Calculated properties

| Compound | Symmetry | System | Theory | Result | experiment |
|---|---|---|---|---|---|
| La2Mn2SiO7 | P-42_1m | double counting: following, kelvin: 600 | PBEsol+DMFT at 600 K, paramagnetic | DMFT band gap in the paramagnetic phase 2.8 eV; largest dynamically screened local magnetic moment along a single axis in the paramagnetic phase (DMFT) 4.7 Bohr magnetons; largest instantaneous local magnetic moment along one axis from DMFT 4.74 Bohr magnetons | - |
| Ni2Au7P | P-6m2 | treated as non-magnetic | r2SCAN | E_form -0.10 eV atom⁻¹ | - |
| Rh2CoIn | Fm-3m | - | r2SCAN | saturation magnetisation μ_0M_s 0.57 T; magnitude of the spin polarisation of the Fermi-level density of states 86 % | - |
| Hg3O2Cl2 | P2_1/c | - | r²SCAN+rVV10 | mean atomic volume 19.4 Å3/atom | volume 19.73 Å³/atom (diffraction) |
| Mn2Ir2Al | I4/mmm | - | r2SCAN | maximum local moment m_max 3.82 Bohr magnetons; saturation magnetisation μ_0M_s 0.00 T; magnitude of the spin polarisation of the Fermi-level density of states 0.0 %; E(lowest non-FM order) − E(FM) -346.3 meV per magnetic atom | - |
| K2RuO4 (potassium ruthenate(VI)) | Pnma | - | r2SCAN | density 3.22 g/cm³; ΔE vs. competing phases 33 meV atom⁻¹; cohesive energy 4.24 eV atom⁻¹ | - |
| LiScS2 | I4_1/amd | - | PBE | E_form -1.77 eV atom⁻¹ | - |
| K2ZnS2 | Ibam | - | HSEsol | E_form -1.20 eV atom⁻¹ | - |